hcp zinc (space group No. 194); PET-OMAD, harmonic, on a structure that the potential relaxed and DFT didn't (remark: the same as without the splitting, since it has no polar mode); top Γ-point phonon frequency ν_max with the long-range dipole-dipole (LO-TO) correction 159 1/cm
Er2CdS4 (space group Fd-3m), on the r2SCAN structure; HSE06 (remark: 4f levels left out); calculated energy band gap 2.10 eV; vs measured: band gap 1.8 eV (spinel)
CePO4 (space group P21/c); HSEsol; B0 124 GPa; vs measured: bulk modulus 121 GPa (polycrystal)
monoclinic Na2CdGe2Se6 (space group No. 9); PBE; formation enthalpy -0.61 eV per atom
zinc aluminate spinel; PBEsol; clamped-ion dielectric permittivity ε(∞) 3.49
Na3AlF6 (space group P21/c); r²SCAN+rVV10; a-axis lattice constant 5.321 Å; cell parameter along the b axis 5.564 Å; lattice parameter c 9.294 Å; ∠(a, c) 124.51 degrees; vs measured: a = 5.414 Å (monoclinic alpha phase, 295 K, P21/n setting, diffraction, on the paper's own axes)
Zr2InC MAX phase (space group No. 194); vdW-DF3-opt2; a-axis lattice constant 3.347 Å; lattice parameter c 14.982 Å; vs measured: a = 3.34, c = 14.91 Å (MAX phase)
monoclinic CaSi2O5; HSE06; polycrystalline shear modulus G 84.0 GPa; orientation-averaged Young's modulus 218 GPa; effective isotropic Poisson ratio 0.297; c11 269 GPa; c12 92.4 GPa; c13 94.4 GPa
double perovskite tricalcium tungstate; LDA; a-axis lattice constant 5.435 Å; cell parameter along the b axis 5.738 Å; lattice parameter c 9.518 Å; ∠(a, c) 124.38 degrees; vs measured: a = 5.54, b = 5.79 Å (powder XRD, on the paper's own axes)
monoclinic osmium digermanide (OsGe2) (space group No. 12); revTPSS; calculated energy band gap 0.00 eV
Be (space group P63/mmc); r²SCAN+D4 (remark: the same as without the splitting, since it has no polar mode); top Γ-point phonon frequency ν_max with the long-range dipole-dipole (LO-TO) correction 716 1/cm
NaCl-type indium monotelluride; B3LYP; volume 32.6 Å3/atom; vs measured: volume 29.22 Å³/atom (diffraction)
La2S3 (space group Pnma); LAK; a-axis lattice constant 7.738 Å; cell parameter along the b axis 4.195 Å; lattice parameter c 16.156 Å; vs measured: a = 7.66, b = 4.22, c = 15.95 Å (diffraction, on the paper's own axes)
theta-Fe4Al13; r²SCAN0; a-axis lattice constant 15.577 Å; cell parameter along the b axis 8.146 Å; lattice parameter c 12.545 Å; ∠(a, c) 107.49 degrees; vs measured: a = 15.495, b = 8.084, c = 12.491 Å (monoclinic, powder XRD, on the paper's own axes)
rhombohedral beryllium silicate (Be2SiO4) (space group No. 148); LAK; polycrystalline shear modulus G 107 GPa; orientation-averaged Young's modulus 270 GPa; effective isotropic Poisson ratio 0.264; c11 337 GPa; c12 139 GPa; c13 88.9 GPa; vs measured: shear modulus 98.9 GPa (isotropic average of measured elastic constants), C11 341.9 GPa (phenacite, single crystal, 298 K), C12 148 GPa, C13 136 GPa
orthorhombic PbBi2S4 (space group No. 62); BLYP (remark: it relaxed far from the starting structure); volume 29.6 Å3/atom; vs measured: volume 24.86 Å³/atom (diffraction)
cubic silicon hexaboride; HSEsol; a-axis lattice constant 4.101 Å; vs measured: a = 4.13 Å (diffraction)
chalcopyrite cadmium germanium arsenide, after r2SCAN+rVV10 structural relaxation; r²SCAN+rVV10 with independent particles and HSE06's gap (remark: at long wavelengths); refraction index 3.64; birefringence magnitude 0.109; vs measured: refractive index 3.4 (single crystal, 298 K, zero-frequency limit, electronic part only), size of the birefringence 0.086 (at 10600 nm)
antifluorite lithium telluride (space group No. 225); rVV10; formation enthalpy -1.05 eV per atom; vs measured: formation enthalpy -85 kcal/mol (298 K)
cadmium silicon phosphide chalcopyrite; rVV10; a-axis lattice constant 5.742 Å; lattice parameter c 10.626 Å; vs measured: a = 5.678, c = 10.431 Å (chalcopyrite, 298 K)
orthorhombic CuSe3Br (space group No. 53); optB86b-vdW; volume 24.9 Å3/atom; vs measured: volume 24.80 Å³/atom (diffraction)
orthorhombic CaCl2 (space group Pnnm); r²SCANh; calculated minimum direct band gap 6.87 eV; vs measured: band gap 10.5 eV (single crystal, XPS and quantum yield)
antifluorite Be2B (space group Fm-3m); B3LYP; a-axis lattice constant 4.567 Å; vs measured: a = 4.67 Å (cubic)
triclinic NaYbP2S6 (space group No. 2); PBE+D3; formation enthalpy -0.86 eV per atom
hemimorphite (Zn4Si2O7(OH)2·H2O); r²SCAN+rVV10; a-axis lattice constant 8.387 Å; cell parameter along the b axis 10.699 Å; lattice parameter c 5.062 Å; vs measured: a = 8.367, b = 10.73, c = 5.115 Å (diffraction, on the paper's own axes)
chalcopyrite copper indium diselenide (space group No. 122); vdW-DF3-opt2; polycrystalline shear modulus G 20.5 GPa; orientation-averaged Young's modulus 55.0 GPa; effective isotropic Poisson ratio 0.341; c11 73.4 GPa; c12 49.7 GPa; c13 49.8 GPa; vs measured: shear modulus 21.81 GPa (polycrystal, 295 K, from pulse-echo speeds of sound), Young's modulus 68.8 GPa (chalcopyrite, ultrasound), Poisson's ratio 0.35 (polycrystal, 295 K, from pulse-echo speeds of sound)
orthorhombic germanium monosulfide (space group No. 62), after r2SCAN+rVV10 structural relaxation; r²SCANh; calculated minimum direct band gap 1.77 eV; vs measured: smallest direct gap 1.6 eV (single crystal, room-temperature absorption)
rock-salt AgBr (space group Fm-3m); RPBE; formation enthalpy -0.32 eV per atom; vs measured: formation enthalpy -100.37 kJ/mol (298 K)
Cr3C2 (space group Pnma); HSE06+D3; spin contribution to the Cr magnetic moment 2.25 μ_B; spin contribution to the C magnetic moment 0.18 μ_B
BaCuB2O5 (space group C2); LDA; volume 12.4 Å3/atom; vs measured: volume 13.04 Å³/atom (diffraction)
AuCu3-type uranium trialuminide; optB88-vdW; spin contribution to the U magnetic moment 2.12 μ_B
1T-nickel ditelluride (space group No. 164); RPBE; magnetic moment per atom 0.00 μ_B/atom